DFT results

Ni4Se (space group I-42m), on the lattice of Pd4Se | PBEsol+DMFT | largest persistent d-electron local moment in the paramagnet: 0.449 Bohr magnetons | maximum equal-time d-shell moment: 1.017 Bohr magnetons
HfZr5C3N3 (space group Cm), -1.2% biaxial strain in the (001) plane | GGA-PBEsol | volume: 12.0 Å³/atom
Rh2AgCu3 (space group P4/mmm) | GGA-PBEsol | frequency of the lowest Γ-point optical mode (negative values denote imaginary frequencies): 86.21 cm^-1
UGeO4 (space group I41/amd) | GGA-PBEsol | volume: 13.5 Å³/atom [experimental value: UGeO4 (I41/a): volume = 12.09 Å³/atom (diffraction)]
TaNb5N6 (space group R3) | r²SCAN | formation energy: -0.95 eV per atom
Ti2Te3 (space group R-3), -1.5% biaxial strain in the (10-10) plane | r²SCAN | length of lattice vector c: 18.73 Å | density ρ: 6.399 g/cm^3 | mean nearest-neighbour distance: 2.763 Å | shortest center-to-vertex distance in the Ti coordination polyhedron: 2.755 Å | d_max from Ti to its first coordination shell: 2.996 Å | ε⊥ (normal to the (10-10) plane): 0.993 %
V2TaNbO8 (space group Cmm2), spins alternating (110) planes | GGA-PBEsol | total magnetic moment per atom: 0.00 Bohr magnetons per atom
Dy2CuGa (space group P4/mmm) | HSE (remark: not the ground state) | theoretical bandgap: 0.00 eV
C2H12N12O4 (space group C2/c), at 3 GPa | r²SCAN+D4 (remark: doubtful) | directional harmonic mean hole mass ⟨1/mh*⟩⁻¹: 9.009 m0
Al3B3Sb4As2 (space group P3m1), -2.4% biaxial strain in the (0001) plane | PET-OMAD-S (machine-learned potential) | volume: 20.6 Å³/atom
W2Si (space group P-31m) | TM | average DOS within approximately ±0.2 eV of the Fermi level: 0.405 states/eV per atom
AlGaN2 (space group P3m1) | HSE | relative energy vs. P-3m1 ordering: 2.199 meV atom⁻¹
La2NiPdZn (space group Imm2) | r²SCAN+rVV10 | average DOS within approximately ±0.2 eV of the Fermi level: 0.746 states/eV per atom
CuAlSe2 (space group P42/m) | PBE0-1/3 | theoretical bandgap: 4.91 eV [experimental value: CuAlSe2 (I-42d): band gap = 2.61 eV (diffuse reflectance)]
Mg2CdS2Te (space group Cmc21) | r²SCAN | conduction-band effective mass: 0.23 m0
Y3NbO7 (space group Cmcm), +2.4% biaxial strain in the (001) plane | GW (G0W0 from r²SCAN) | theoretical bandgap: 4.76 eV
CdHgZn2S4 (space group I-42m), +2% uniaxial strain along [001] | Stillinger-Weber (force field) | volume: 22.4 Å³/atom
BiTe2 (space group C2/m) | GGA-PBEsol | formation energy: -0.12 eV per atom
BaSbAs2 (space group C2/m) | SG4 | average DOS within approximately ±0.2 eV of the Fermi level: 0.154 states/eV per atom
Hf3Zr2Se7Te3 (space group P3m1) | r²SCAN+D3(BJ) | formation energy: -1.39 eV per atom
Na2NiO2 (space group Immm), -0.5% biaxial strain in the (100) plane | mBJ | conduction-band effective mass: 2.09 m0
PtRu8 (space group I4/mmm) | GGA-PBEsol | average DOS within approximately ±0.2 eV of the Fermi level: 1.038 states/eV per atom | GH: 209.9 GPa | polycrystalline Young's modulus (Hill): 521.2 GPa | elastic modulus C11: 642.5 GPa | elastic modulus C12: 130.1 GPa | elastic modulus C13: 235.1 GPa
Cd2Hg3S5 (space group R3m), -2.4% uniaxial strain along [1-100] | HSE | unit cell dimension a: 4.122 Å | length of lattice vector c: 51.45 Å | density ρ: 6.382 g/cm^3 | mean nearest-neighbour distance: 2.552 Å | shortest center-to-vertex distance in the Hg coordination polyhedron: 2.559 Å | d_max from Hg to its first coordination shell: 2.563 Å
InS (space group Pnnm), +1% uniaxial strain along [001] | GGA-PBEsol (remark: doubtful: it relaxed to a cell whose proportions differ from the given one's by over 8%) | directional harmonic mean hole mass ⟨1/mh*⟩⁻¹: 0.307 m0 | energy relative to the unstrained structure: 0.395 meV atom⁻¹ | stress along the uniaxial loading direction (positive for tension): 0.620 GPa